DFT results

r2SCAN+U gives CoSO4·H2O in C2/c a largest atomic moment of 2.63 μB, a magnetisation of 0.00 T and a lead of parallel spins over the best other order of -6 meV per magnetic atom.
HSE06 hybrid DFT gives Ca(BF4)F in I-4m2 a formation energy of -3.5 eV per atom.
r2SCAN meta-GGA predicts that CuF3 in R-3c has a density of 4.53 g/cm³, an energy above competing phases of -160 meV/atom and a cohesive energy of 3.30 eV/atom.
r2SCAN meta-GGA predicts that LaPtGe in P-6m2 has a density of 9.78 g/cm³, an energy above competing phases of 30 meV/atom, a cohesive energy of 5.67 eV/atom and a states at Fermi level of 0.74 per eV per atom.
PET-OMAD gives NaLi2YP2 in P-3m1 a rise of pressure for each kelvin at fixed volume and 300 K by a learned potential of 3.36 MPa/K.
r2SCAN+rVV10 predicts that Sc3CNCl2 in P3m1 has a volume of 16 Å³ per atom.
r2SCAN meta-GGA predicts that Sr3Cr2W2O12 in R3m has a largest atomic moment of 2.26 μB, a magnetisation of 0.00 T and a lead of parallel spins over the best other order of -54 meV per magnetic atom.
r2SCAN+U predicts that MnPdF6 in R-3 has a calculated band gap of 1.8 eV.
r2SCAN meta-GGA predicts that Cs9Ni8O17 in C2/m has a formation energy of -1.3 eV per atom.
r2SCAN0 predicts that KBePO4 in Pna21 has a calculated band gap of 8.3 eV.
r2SCAN meta-GGA gives Gd2MgPb2 in P4/mbm a formation energy of -0.6 eV per atom.
the learned potential PET-MAD, at its own relaxed structure and not DFT's gives RbMgAu3 in P63/mmc a volume, as a learned potential alone relaxes it of 24.80 Å³ per atom, a formation energy, as a learned potential alone relaxes it of -0.294 eV per atom and an energy above rivals, as a learned potential alone relaxes it of 145 meV per atom.
r2SCAN0 predicts that CsBeF3 in Pm-3m has a net magnetic moment of 0.0 μB per atom.
an optimally tuned hybrid with spin-orbit coupling predicts that LiBeSb in P63mc has a calculated band gap of 1.1 eV.
r2SCAN meta-GGA gives Rh4CuAl3 in Pmmm a shear modulus of 102 GPa and a Young's modulus of 264 GPa.
a switching path (energies and Berry phases in r2SCAN) predicts that LiBO2 in Pna21 has an ideal switching field of 978.8 MV/cm.
r2SCAN meta-GGA gives KInS2 in P4_12_12 a volume of 28 Å³ per atom. In experiments on KInS2 (C2/c), the volume is 27.91 Å³/atom (diffraction).
DFT (PBE) gives LaB6 in Pm-3m a density of 4.72 g/cm³, an energy above competing phases of -157 meV/atom, a cohesive energy of 6.52 eV/atom and a states at Fermi level of 0.12 per eV per atom. In the lab, LaB6 (Pm-3m) shows a density of 4.76 g/cm³ (cubic, 298 K) and a cohesive energy of 6.249 eV per atom (atomisation enthalpy at 298 K, laser-induced fluorescence).
r2SCAN+rVV10 gives Li2CoCl4 in Imma a net magnetic moment of 0.0 μB per atom. Measurements on Li2CoCl4 (Cmmm) find a saturation moment per atom of 0.34 μB (powder, in a saturating field, 2.5 K, SQUID magnetisation at 70 kOe).
r2SCAN+U gives FeO(OH) in Pm a density of 3.00 g/cm³ and an energy above competing phases of 95 meV/atom. When FeO(OH) (α (goethite), Pnma) is measured, the density is 4.269 g/cm³ (X-ray).
HSE06 hybrid DFT predicts that β-Fe2O(PO4) has a volume of 11 Å³ per atom. As measured, Fe2O(PO4) (I41/amd) has a volume of 11.08 Å³/atom (293 K, diffraction).
r2SCAN meta-GGA gives ZrMn2C2 in P-3m1 a volume of 11 Å³ per atom.
r2SCAN+U predicts that Cs3FeF5 in P4/mmm has a net magnetic moment of 0.0 μB per atom.
r2SCAN meta-GGA gives KSbS2 in C2/c a volume of 30 Å³ per atom.